Calculated properties

formula	symmetry	system	theory	remark	theoretical minimum direct band gap [eV]	observed
ZnAl2S4 (zinc thioaluminate)	#227	-	GLLB-SC	-	3.974	-
GeS2 (germanium(IV) sulfide)	#137	-4.5% biaxial strain in the (001) plane, other dimensions held	GW (G₀W₀@PBE)	-	2.780	-
Zn2NbAsO7	#12	-	hybrid DFT (HSE06)	-	4.948	-
Ge4Si	#74	-	PBE0	-	1.479	Si0.2Ge0.8 (hexagonal (lonsdaleite, 2H) random alloy, P63/mmc): band gap 0.57 eV (nanostructure, 4 K, photoluminescence)
YGaSc2Al2N6	#5	at 2 GPa	DFT (LDA)	-	1.709	-
WMoO6	P21/m	+2% biaxial strain in the (001) plane	HSE06@PBE	-	4.144	-
Ge2SiN4	#9	-	DFT (LDA)	-	2.724	-
WMoS4	#187	-	GFN1-xTB (tight binding)	doubtful: it relaxed to a cell whose proportions differ from the given one's by over 8%	1.124	Mo0.5W0.5S2 (alloy, P63/mmc): smallest direct gap 1.86 eV (300 K, A exciton transition energy, exciton binding not added)
B2CS	#160	-	PBE0@PBE	-	4.717	-
Nb2S5	C2	-	DFT-PBE	-	0.790	-
YSc2Al2N5	#160	-	DFT (LDA)	-	1.227	-
PbSnO2	-	sheet, +2% biaxial strain in its plane	DFT-PBE	-	2.223	-
Sn3N4	P63/m	at 20 GPa, started as P63/m	mBJ	-	1.962	Sn3N4 (Fd-3m) at ambient pressure: band gap 1.6 eV (powder, soft X-ray absorption and emission spectroscopy)
MgBrI	#156	+1.6% uniaxial strain along [11-20], other dimensions held	HSE06@PBE	-	4.154	-
CdZn3O4	#8	-	TASK	-	1.543	CdZn3O4 (alloy, P63mc): band gap 2.46 eV (film, near-band-edge luminescence)
Ga4SeS3	#156	+1.5% biaxial strain in the (0001) plane	GW (G₀W₀@PBE)	-	2.045	-